First-principles data

1T-GeI$_{2}$ / r²SCAN-L / theoretical energy band gap 2.18 eV; vs experiment: band gap 2.59 eV (optical measurement)
hexagonal Na$_{3}$Sb / PBEsol / theoretical energy band gap 0.43 eV; vs experiment: band gap 1.1 eV (α)
Sr$_{2}$ZnSn$_{2}$OS$_{6}$ in P$\bar{4}$2$_{1}$m, tetragonal, geometry: r2SCAN / PBE0 / theoretical energy band gap 3.81 eV; vs experiment: band gap 3.52 eV (tetragonal)
Eu$_{3}$Sb$_{4}$S$_{9}$ in Pnma, orthorhombic / RPBE (remark: it relaxed far from the starting structure) / theoretical energy band gap 0.00 eV
γ-CuI in F$\bar{4}$3m, cubic, using the r2SCAN-rVV10 relaxed structure / r²SCAN+rVV10's gap plus its shift to 300 K, by r²SCAN's harmonic phonons, and in part a learned potential's expansion of a structure that it relaxed and DFT didn't / theoretical energy band gap 1.62 eV; vs experiment: band gap 2.95 eV (298 K)
anosovite-type Ta$_{3}$N$_{5}$ / PBE0 / theoretical energy band gap 2.96 eV
AlN, geometry: r2SCAN / DD-RSH-CAM / theoretical energy band gap 6.47 eV; vs experiment: band gap 6.2 eV (wurtzite, 300 K, direct)
MgAl2O4 spinel in Fd-3m, on the r2SCAN structure / G0W0@r²SCAN / theoretical energy band gap 8.74 eV